Calculated properties

* Zn3Se2S in Cmc21, orthorhombic: r2SCAN+rVV10 calculated direct gap Eg^dir 2.20 eV
* Cs2PbHf2O6 in P21, monoclinic: r²SCAN calculated direct gap Eg^dir 3.20 eV
* BPH in Cm, monoclinic: HSEsol calculated direct gap Eg^dir 2.78 eV, ρ 2.13 g/cc, energy relative to competing phases 45 meV atom⁻¹
* Bi2Si2O7 in C2/m, monoclinic: HSE calculated direct gap Eg^dir 3.54 eV
* InSbO2F4 in P21/c, monoclinic: HSE calculated direct gap Eg^dir 3.12 eV, calculated band gap in the presence of spin-orbit coupling 3.11 eV
* NaAgAu2Ti2O6 in C2, monoclinic: HSE calculated direct gap Eg^dir 2.15 eV, calculated band gap in the presence of spin-orbit coupling 1.89 eV
* ordered SrZr0.5Ti0.5N2 in P4/nmm, tetragonal: HSEsol calculated direct gap Eg^dir 1.65 eV, calculated band gap in the presence of spin-orbit coupling 1.62 eV, ρ 5.04 g/cc, energy relative to competing phases 22 meV atom⁻¹
* shcherbinaite (divanadium pentoxide): HSE calculated direct gap Eg^dir 3.74 eV; vs experimental value: smallest direct gap 2.3 eV (powder, diffuse reflectance)